With revTPSS, we obtain for Cd3As2 [I41/acd] a volume per atom of 25.5 Å³ per atom. In the lab, Cd3As2 (I41/acd) shows a volume of 25.36 Å³/atom (100 K, diffraction).

Calculations on BaCuSeF [P4/nmm] with HSE06+D3 yield a volume per atom of 19.5 Å³ per atom.

With LAK, we obtain for YNiGe3 [Cmmm, orthorhombic] a volume per atom of 18.6 Å³ per atom.

With r2SCANh, we obtain for hcp Ru [P63/mmc] a volume per atom of 13.3 Å³ per atom. As measured, it has a volume of 13.57 Å³/atom (diffraction).

With revPBE+D3, we obtain for PrLuSe3 [Cmcm] a volume per atom of 25.4 Å³ per atom. As measured, it has a volume of 25.67 Å³/atom (193 K, diffraction).

Calculations on defect chalcopyrite cadmium indium telluride [I-4, tetragonal] with B3LYP yield a volume per atom of 39.1 Å³ per atom. As measured, CdIn2Te4 (I-4) has a volume of 34.10 Å³/atom (diffraction).

Calculations on NbMn2 [P63/mmc, hexagonal] with r2SCAN0 yield a volume per atom of 16.9 Å³ per atom.

With vdW-DF-cx, we obtain for K3SmAs2S8 [C2/c, monoclinic] a volume per atom of 27.1 Å³ per atom. In the lab, K3SmAs2S8 (C2/c) shows a volume of 27.49 Å³/atom (220 K, diffraction).

Calculations on BaSnS2 [P21/c, monoclinic] with BLYP (remark: it relaxed far from the starting structure) yield a volume per atom of 33.7 Å³ per atom. As measured, it has a volume of 28.57 Å³/atom (diffraction).

With vdW-DF2, we obtain for C14 HfAl2 a volume per atom of 17.8 Å³ per atom.

With r2SCANh, we obtain for claudetite I (arsenious oxide) a volume per atom of 16.3 Å³ per atom. When As2O3 (P21/c) is measured, the volume is 15.41 Å³/atom (diffraction).

Calculations on TmPO4 (thulium(III) phosphate) [I41/amd, tetragonal] with r2SCAN yield a volume per atom of 11.5 Å³ per atom. Experiment gives TmPO4 (I41/amd) a volume of 11.62 Å³/atom (diffraction).